Calculated properties

Q: What does DFT-HSE06 give for LaS2 in C2/m?
A: The density is 4.342 g/cm³, the mean distance to the nearest neighbour is 2.610 Å, the lattice constant a is 8.148 Å, the lattice constant b is 5.062 Å, the lattice constant c is 7.612 Å and the β of the conventional cell is 98.43 °.
Measurements on LaS2 (cubic) find a density of 4.9 g/cm³ (theoretical density).

Task: estimate the DFT-r2SCAN result for Sc9Ni2Pd in Immm.
Answer: density 4.262 g/cm³, mean distance to the nearest neighbour 2.705 Å, lattice constant a 4.851 Å, lattice constant b 9.977 Å, lattice constant c 10.12 Å and mean distance from Ni to its 8 nearest neighbours 2.781 Å

Q: What does DFT-r2SCAN give for PdCu4Bi in F-43m?
A: The density is 10.91 g/cm³, the mean distance to the nearest neighbour is 2.613 Å, the lattice constant a is 7.026 Å and the mean distance from the Bi site to its 16 nearest neighbours is 2.947 Å.

Task: estimate the DFT-PBEsol result for cubic perovskite RuBaO3.
Answer: density 7.589 g/cm³, mean distance to the nearest neighbour 2.150 Å, lattice constant a 3.972 Å and mean distance from the Ru site to its 6 nearest neighbours 1.986 Å
In experiments on RuBaO3 (Pm-3m), a = 4.006 Å (powder X-ray diffraction).

Task: estimate the DFT-r2SCAN result for Sn8Au2NiCo in I4/mmm.
Answer: density 8.991 g/cm³, mean distance to the nearest neighbour 2.744 Å, lattice constant a 6.379 Å, lattice constant c 13.27 Å, mean distance from Co to its 8 nearest neighbours 2.715 Å and mean distance from Ni to its 8 nearest neighbours 2.735 Å

Q: What does DFT-r2SCAN give for Mo4ZrSc in F-43m?
A: The density is 7.938 g/cm³, the mean distance to the nearest neighbour is 2.830 Å, the lattice constant a is 7.577 Å and the mean distance from the Zr site to its 16 nearest neighbours is 3.177 Å.

Task: estimate the DFT-r2SCAN result for CsK3Au2Bi2 in Pm.
Answer: density 5.810 g/cm³, mean distance to the nearest neighbour 3.153 Å, lattice constant a 6.459 Å, lattice constant b 6.958 Å, lattice constant c 7.161 Å and β of the conventional cell 109.4 °

Q: What does DFT-r2SCAN give for Sn4SSeTe2 in R-3m?
A: The density is 6.040 g/cm³, the mean distance to the nearest neighbour is 3.028 Å, the lattice constant a is 4.350 Å, the lattice constant c is 42.34 Å and the mean distance from the Sn site to its 6 nearest neighbours is 3.072 Å.

Q: What does DFT-r2SCAN give for CdRbP in P4/nmm?
A: The density is 4.572 g/cm³, the mean distance to the nearest neighbour is 2.980 Å, the lattice constant a is 4.531 Å, the lattice constant c is 8.099 Å and the mean distance from the Cd site to its 4 nearest neighbours is 2.738 Å.

Task: estimate the DFT-r2SCAN result for Cd5S2Se2Te in R3m.
Answer: density 6.628 g/cm³, mean distance to the nearest neighbour 2.809 Å, lattice constant a 4.001 Å, lattice constant c 49.44 Å and mean distance from the Cd site to its 6 nearest neighbours 2.840 Å

Q: What does rev-vdW-DF2 give for CdS in P3221?
A: The density is 5.522 g/cm³, the mean distance to the nearest neighbour is 2.531 Å, the lattice constant a is 3.978 Å, the lattice constant c is 9.513 Å and the mean distance from the Cd site to its 2 nearest neighbours is 2.531 Å.
Experimentally, CdS (wurtzite, zincblende) has a density of 4.82 g/cm³ (300 K).

Q: What does DFT-r2SCAN give for In2Al2As3Bi in R3m?
A: The density is 5.368 g/cm³, the mean distance to the nearest neighbour is 2.558 Å, the lattice constant a is 4.260 Å, the lattice constant c is 42.37 Å and the mean distance from the Bi site to its 4 nearest neighbours is 2.817 Å.

Q: What does DFT-r2SCAN give for GaIn3 in Pm-3m?
A: The density is 7.063 g/cm³, the mean distance to the nearest neighbour is 3.253 Å, the lattice constant a is 4.601 Å and the mean distance from the In site to its 12 nearest neighbours is 3.253 Å.

Q: What does DFT-PBEsol give for GdB6 in Pm-3m?
A: The density is 5.400 g/cm³, the mean distance to the nearest neighbour is 1.824 Å, the lattice constant a is 4.088 Å and the mean distance from the Gd site to its 24 nearest neighbours is 3.003 Å.
Measurements on it find a density of 5.31 g/cm³ (nominal MB6, borothermal reduction, pycnometry) and a = 4.114 Å (CaB6 type).

Task: estimate the DFT-r2SCAN result for Ag2SeS in Cm.
Answer: density 6.550 g/cm³, mean distance to the nearest neighbour 2.484 Å, mean distance from Se to its 3 nearest neighbours 2.559 Å and mean distance from S to its 3 nearest neighbours 2.461 Å

Q: What does DFT-r2SCAN give for Sn8Cu2NiIn in I4/mmm?
A: The density is 7.306 g/cm³, the mean distance to the nearest neighbour is 2.774 Å, the lattice constant a is 6.660 Å, the lattice constant c is 12.81 Å and the mean distance from the Ni site to its 8 nearest neighbours is 2.736 Å.

Q: What does DFT-r2SCAN give for BaPtAuGe2 in I-4m2?
A: The density is 9.909 g/cm³, the mean distance to the nearest neighbour is 2.776 Å, the lattice constant a is 4.562 Å, the lattice constant c is 10.87 Å and the mean distance from the Au site to its 4 nearest neighbours is 2.583 Å.

Task: estimate the DFT-r2SCAN result for β″-Al3Mg.
Answer: density 2.536 g/cm³, mean distance to the nearest neighbour 2.899 Å, lattice constant a 4.100 Å and mean distance from the Al site to its 12 nearest neighbours 2.899 Å

Q: What does DFT-r2SCAN give for AuCd in R-3m?
A: The density is 13.54 g/cm³, the mean distance to the nearest neighbour is 2.931 Å, the lattice constant a is 3.060 Å and the mean distance from the Cd site to its 12 nearest neighbours is 2.995 Å.
Experimentally, AuCd (trigonal, P31m) has a density of 14.02 g/cm³ (298 K, X-ray density, X-ray diffraction).

Q: What does DFT-r2SCAN give for MgLiKS2 in I-4m2?
A: The density is 2.017 g/cm³, the mean distance to the nearest neighbour is 2.653 Å, the lattice constant a is 4.082 Å, the lattice constant c is 13.29 Å and the mean distance from the K site to its 20 nearest neighbours is 3.777 Å.

Task: estimate the DFT-r2SCAN result for Ti6Si2C in P4/mmm.
Answer: density 4.477 g/cm³, mean distance to the nearest neighbour 2.372 Å, lattice constant a 4.122 Å, lattice constant c 7.758 Å and mean distance from the Si site to its 12 nearest neighbours 2.859 Å

Q: What does DFT-r2SCAN give for ZnGeO3 in C2/m?
A: The density is 5.904 g/cm³, the mean distance to the nearest neighbour is 1.848 Å, the lattice constant a is 12.36 Å, the lattice constant b is 2.981 Å, the lattice constant c is 5.886 Å and the β of the conventional cell is 105.2 °.

Task: estimate the DFT-r2SCAN result for SnGaYAl in Pmmm.
Answer: density 5.892 g/cm³, mean distance to the nearest neighbour 3.017 Å, lattice constant a 4.258 Å, lattice constant b 4.276 Å, lattice constant c 4.710 Å and mean distance from the Al site to its 12 nearest neighbours 3.124 Å

Task: estimate the DFT-PBEsol result for Au2GeSb in R3m.
Answer: density 11.49 g/cm³, mean distance to the nearest neighbour 2.722 Å, lattice constant a 3.961 Å, lattice constant c 18.77 Å and mean distance from the Ge site to its 6 nearest neighbours 2.690 Å

Q: What does DFT-r2SCAN give for Mg5HgO6 in P2/m?
A: The density is 5.662 g/cm³, the mean distance to the nearest neighbour is 2.111 Å, the lattice constant a is 5.313 Å, the lattice constant b is 3.050 Å, the lattice constant c is 7.567 Å and the β of the conventional cell is 90.43 °.

Q: What does HSE06+D3 give for Br3F in Cmc2_1?
A: The density is 3.422 g/cm³, the mean distance to the nearest neighbour is 2.083 Å, the lattice constant a is 7.476 Å, the lattice constant b is 8.599 Å, the lattice constant c is 7.809 Å and the mean distance from the Br site to its first shell of neighbours is 2.164 Å.

Q: What does DFT-PBEsol give for MoTi7 in P4/mmm?
A: The density is 5.508 g/cm³, the mean distance to the nearest neighbour is 2.732 Å, the lattice constant a is 4.487 Å, the lattice constant c is 6.452 Å and the mean distance from the Ti site to its first shell of neighbours is 2.899 Å.

Q: What does DFT-r2SCAN give for AlGa3P3N in Amm2?
A: The density is 4.038 g/cm³, the mean distance to the nearest neighbour is 2.169 Å, the lattice constant a is 3.654 Å, the lattice constant b is 7.403 Å, the lattice constant c is 10.43 Å and the mean distance from the N site to its 4 nearest neighbours is 2.073 Å.

Task: estimate the DFT-r2SCAN result for VCsOBr2Cl2 in C2.
Answer: density 3.364 g/cm³, mean distance to the nearest neighbour 2.305 Å, lattice constant a 11.94 Å, lattice constant b 5.152 Å, lattice constant c 7.357 Å and β of the conventional cell 110.1 °

Q: What does DFT-HSE06 give for SnCa2O4 in I4/mmm?
A: The density is 4.540 g/cm³, the mean distance to the nearest neighbour is 2.064 Å, the lattice constant a is 4.008 Å, the lattice constant c is 11.97 Å and the mean distance from the Sn site to its 6 nearest neighbours is 2.015 Å.

Task: estimate the DFT-r2SCAN result for Hf2CN in Pmmn.
Answer: density 13.19 g/cm³, mean distance to the nearest neighbour 2.269 Å, lattice constant a 3.246 Å, lattice constant b 4.571 Å, lattice constant c 6.502 Å and mean distance from the Hf site to its 6 nearest neighbours 2.294 Å

Task: estimate the DFT-PBEsol result for Cd3Sn2S2Te3 in R-3m.
Answer: density 6.666 g/cm³, mean distance to the nearest neighbour 2.883 Å, lattice constant a 4.190 Å, lattice constant c 50.21 Å and mean distance from the Cd site to its first shell of neighbours 2.921 Å